DFT results

When interstitial Ag in MgPt5 (space group Cmmm) is calculated with r²SCAN, the M_tot(host cell + one Ag atom) − M_tot(host cell) is 0.00 Bohr magnetons.
We ran r²SCAN+rVV10 on Ba2InO3F (space group P4/nmm) and found that its mass density is 6.32 g/cm³, its signed distance to the hull of all other phases (positive above) is -24 meV per atom and its crystal binding energy relative to isolated atoms is 5.24 eV atom⁻¹.
We ran r²SCAN on La3HgN (space group Pm-3m) and found that its K_0 is 70 GPa.
When an As substitutional on Te in ordered Mg0.5Hg0.5Te (space group No. 160) is calculated with the study of a defect in HSE06 (with r²SCAN+rVV10's lattice and size correction), the donor level below the CBM (HSE06) is 0.86 eV, the HSE06 acceptor ionisation energy of the defect, measured from the top of the valence band is 0.17 eV and the min(E_T − E_V, E_C − E_T) for the deepest defect level in HSE06 is 0.17 eV.
When BaCuAgBiSb (space group No. 129) is calculated with r²SCAN+rVV10, the volume per atom is 26.1 Å^3/atom.
We ran r²SCAN+rVV10 on the Ti2InC MAX phase(0001) surface and found that its surface energy γ is 2.10 J/m^2.
When 2H-CdI2 is calculated with HSE, the calculated smallest direct gap is 3.64 eV. In experiments on CdI2 (P63mc), the smallest direct gap is 3.8 eV (at an unstated temperature, by optical reflectivity, on a single crystal).
We ran r²SCAN+rVV10 on WBSe (space group No. 166) and found that its barrier height for layer gliding is 2.95 meV/Å² and its interlayer sliding barrier (at the harder gap if there are two) is 2.95 meV/Å².
When HgP2 (space group No. 194) is calculated with optB86b-vdW, the mass density is 6.41 g/cm³ and the signed distance to the hull of all other phases (positive above) is 23 meV per atom.
We ran r²SCAN+rVV10 on AsTe (space group Fm-3m) and found that its volume per atom is 25.4 Å^3/atom.
We ran r²SCAN on Sr2PtN2 (space group I4/mmm) and found that its mass density is 6.93 g/cm³, its signed distance to the hull of all other phases (positive above) is 5 meV per atom and its crystal binding energy relative to isolated atoms is 4.53 eV atom⁻¹.
We ran r²SCAN on Zn3SeS2 (space group No. 9) and found that its static dielectric constant used in the polaron calculation is 8.9 and its ⟨ħω_LO⟩ is 38 meV.
We ran r²SCAN on W2MnB2 (space group P4/mbm) and found that its largest local moment is 2.43 Bohr magnetons, its net magnetization is 0.00 T, its Fermi-level spin polarization magnitude is 0.00 % and its magnetic energy difference ΔE = E_other − E_FM (lowest-energy other order) is -37 meV per magnetic atom.
We ran DD-RSH-CAM with spin-orbit coupling on LaHfF7 (space group P21) and found that its calculated excess of the smallest direct bandgap over the fundamental bandgap at the DD-RSH-CAM level is 0.01 eV.
We ran r²SCAN on Ag7FeCr8Zr8S32 (space group Fmm2) and found that its K_0 is 78 GPa.
When BeHgGe2As4 (space group No. 82) is calculated with HSE, the calculated energy band gap is 0.82 eV.